First-principles data

With PBEsol+SOC, we obtain for YNiGe (space group P63/mmc) (on the lattice of LaNiGe) a computed electronic band gap of 0.0 eV.
Calculations on AlCoCu (space group Imma, orthorhombic) with DFT-LDA yield a total magnetic moment per atom of 0.3 μ_B/atom.
As measured, unstrained Ba2SnO4 (I4/mmm) has a volume of 16.17 Å³/atom (diffraction). Calculations on Ruddlesden-Popper barium orthostannate (space group I4/mmm, tetragonal) (-1% uniaxial strain along [110]) with HSE yield a volume per atom of 16 Å^3/atom.
With optB88-vdW, we obtain for wurtzite InAs (space group P63mc) (+1% uniaxial strain along [0001]) a strain energy per atom of 0.747 meV per atom and a uniaxial normal stress (compression negative) of 0.854 GPa.